DFT results

Formula  Space group  System  Method  Average volume per atom [Å^3/atom]  lab value
monoclinic LuScSi2O7  No. 5  ε_biax = +1.6% in the (010) plane  MACE-MPA-0 (machine-learned potential)  12  -
monoclinic Au2PdInSn4  No. 10  ε_biax = -0.75% in the (001) plane  SevenNet-l3i5 (machine-learned potential)  24  -
tetragonal KLiHfN2  No. 115  -  PET-OMat-S (machine-learned potential)  18  -
tetragonal Li2MnN2O8  No. 100  -  PBE+U  11  -
Cd4Zn2S3Se3  P3m1  -0.75% biaxial strain in the (0001) plane  GGA-PBE  26  -
orthorhombic SnSi3O8  No. 42  -  rigid-ion Morse (force field)  20  -
tetragonal Mn6CuZnN2  No. 123  -  SevenNet-0 (machine-learned potential)  11  -
trigonal barium metaantimonate  No. 162  ε_biax = -2.4% in the (11-20) plane  PET-MAD-S 1.6 (machine-learned potential)  15  unstrained BaSb2O6 (P-31m): volume = 15.59 Å³/atom (294 K, diffraction)